When AlPd₂Cu (Fm-3m, #225) is calculated with PBEsol+DMFT, the largest lasting moment of a d shell in the paramagnet is 0.021 μB, the largest instantaneous moment of a d shell is 0.661 μB and the mass enhancement of the quasiparticles is 1.012.
When RbNaTa2O6 (Fm-3m) is calculated with MACE-MPA-0+D3(BJ) (machine-learned potential), the shear modulus (Hill average) is 115.8 GPa, the Young's modulus (Hill average) is 288.4 GPa, the elastic constant C11 is 401.8 GPa, the elastic constant C12 is 81.51 GPa, the elastic constant C44 is 93.06 GPa and the Poisson's ratio (Hill average) is 0.245.
We ran MACE-MPA-0 (machine-learned potential) on NbZrTa₂N₄ (Pmm2, #25) and found that its shear modulus (Hill average) is 159.9 GPa, its Young's modulus (Hill average) is 412.1 GPa, its Poisson's ratio (Hill average) is 0.288, its longitudinal speed of sound in a polycrystal is 6.902 km/s, its transverse speed of sound in a polycrystal is 3.764 km/s and its elastic Debye temperature is 560.8 K.
When Ti₄C₂GeSn (P-6m2, #187) is calculated with SevenNet-l3i5 (machine-learned potential) (remark: without LO-TO splitting), the highest zone-center phonon is 541 cm⁻¹.
We ran MACE-MPA-0 (machine-learned potential) on Ca2CuNiIn4 (Amm2) and found that its shear modulus (Hill average) is 28.05 GPa, its Young's modulus (Hill average) is 70.69 GPa, its Poisson's ratio (Hill average) is 0.260, its longitudinal speed of sound in a polycrystal is 3.743 km/s, its transverse speed of sound in a polycrystal is 2.131 km/s and its elastic Debye temperature is 250.8 K.
When Li3VSe2Te2 (Cmm2) (on the lattice of Li3NbSe2Te2) is calculated with HISS, the computed band gap is 2.43 eV.
When Cs₂TiTeO₆ (Fm-3m, #225) is calculated with DD-r2SCANH, the computed smallest direct gap is 2.264 eV and the median energy of the optical transitions is 7.679 eV.
When 1T-TiTe₂ (shear strain of +4.5% between the [1-100] and [0001] directions) is calculated with r2SCAN+D3(BJ), the mean distance to the nearest neighbour is 2.756 Å, the shortest distance from Ti to its first shell of neighbours is 2.756 Å and the longest distance from Ti to its first shell of neighbours is 2.766 Å.
We ran PBEsol on Zr₆Ga₂FeN₃ (C2/m, #12) (remark: without LO-TO splitting) and found that its highest zone-center phonon is 531 cm⁻¹.
We ran MACE-MPA-0 (machine-learned potential) on Ti₃Fe₂Ga₃ (P-62m, #189) and found that its volume is 14.2 Å³ per atom.
When Sc₃FeRh₂ (P4/mmm, #123) is calculated with HSE06, the magnetic moment is 0.22 μB per atom.
We ran r2SCAN on CsMgH₃ (R-3m, #166) and found that its lattice constant a is 6.232 Å, its lattice constant c is 22.25 Å, its density is 3.199 g/cm³, its mean distance to the nearest neighbour is 2.229 Å and its mean distance from Cs to its 12 nearest neighbours is 3.168 Å. As measured, CsMgH3 (R-3m) has a = 6.252, c = 22.382 Å (X-ray and neutron powder diffraction at ambient conditions).
When Ta2Al (Cmcm) is calculated with r2SCAN+D3(BJ), the formation energy is -0.17 eV per atom. When Ta2Al (P42/mnm) is measured, the formation enthalpy is -34.2 kJ/mol (298 K, Knudsen effusion mass spectrometry).
We ran SevenNet-0 (machine-learned potential) on YScAg4 (C2/m) and found that its lowest optical phonon at the zone centre (negative if imaginary) is 69.32 cm⁻¹.
When Sn₂TaSe₄Te₂ (C2/m, #12) is calculated with HSE06+D3(BJ), the computed band gap is 0.00 eV.
When HfTaAg (P4/nmm) is calculated with optB88-vdW, the formation energy is -0.07 eV per atom.
When ordered Sn₀.₅Ge₀.₅Se₂ (C2, #5) is calculated with PET-OMat-S (machine-learned potential), the lowest optical phonon at the zone centre (negative if imaginary) is 41.99 cm⁻¹.
We ran PBEsol on CuAl2-type Cr₂B and found that its density of states within about 0.4 eV of the Fermi level is 0.821 states/eV per atom.
We ran LDA on ScAgAl (Amm2) and found that its density of states within about 0.4 eV of the Fermi level is 0.707 states/eV per atom.
We ran HISS on Zn₅Ag (P4/mmm, #123) and found that its density of states within about 0.2 eV of the Fermi level is 0.218 states/eV per atom.
We ran PET-OMat-S (machine-learned potential) on RbCa₂TaO₅ (Immm, #71) and found that its bulk modulus is 108 GPa.
When Pd7In (I4/mmm) is calculated with GFN1-xTB (tight binding) (remark: without LO-TO splitting), the highest zone-center phonon is 185 cm⁻¹.
When Sr₂CN₂ClBr (Cm, #8) is calculated with r2SCAN, the formation energy is -1.77 eV per atom.
When Ba2CaMoO6 (C2/m) is calculated with r2SCAN (remark: without LO-TO splitting), the highest zone-center phonon is 800 cm⁻¹. As measured, Ba2CaMoO6 (Fm-3m) has a highest zone-centre phonon of 802 cm⁻¹ (powder, Raman).